Calculations on hexagonal CrSi2 with r2SCAN meta-GGA yield a shear elastic modulus of 176 GPa and an E of 416 GPa. In the lab, it shows a shear modulus of 147 GPa and a Young's modulus of 354.6 GPa (single crystal). With r2SCAN meta-GGA, we obtain for rutile SnO2 (P42/mnm) a shear elastic modulus of 98 GPa and an E of 255 GPa. Experiment gives it a shear modulus of 101.8 GPa (single crystal, average of measured elastic constants) and a Young's modulus of 263 GPa (298 K). Calculations on Dy2S3 (Pnma) with r2SCAN meta-GGA yield a shear elastic modulus of 46 GPa and an E of 118 GPa. Calculations on CdZn3Se4 (P-43m) with r2SCAN meta-GGA yield a shear elastic modulus of 25 GPa and an E of 65 GPa. Calculations on PaRu3Be (Pm-3m) (no spin) with r2SCAN meta-GGA yield a shear elastic modulus of 103 GPa and an E of 266 GPa. With r2SCAN meta-GGA, we obtain for TaMnFeSi (F-43m) a shear elastic modulus of 155 GPa and an E of 390 GPa. With r2SCAN meta-GGA, we obtain for AlSbO4 (I41md) a shear elastic modulus of 131 GPa and an E of 328 GPa. With r2SCAN meta-GGA, we obtain for PaRu3B (Pm-3m) a shear elastic modulus of 118 GPa and an E of 305 GPa. With r2SCAN meta-GGA, we obtain for Na2SnO3 (C2/c) a shear elastic modulus of 62 GPa and an E of 152 GPa. Calculations on ScBe3AlC3 (P21/m) with r2SCAN meta-GGA yield a shear elastic modulus of 171 GPa and an E of 392 GPa. With r2SCAN meta-GGA, we obtain for BaTm2NiO5 (P4/mbm) a shear elastic modulus of 89.3 GPa and an E of 227 GPa. Calculations on Mg3TeO6 (R3) with r2SCAN meta-GGA yield a shear elastic modulus of 88 GPa and an E of 220 GPa.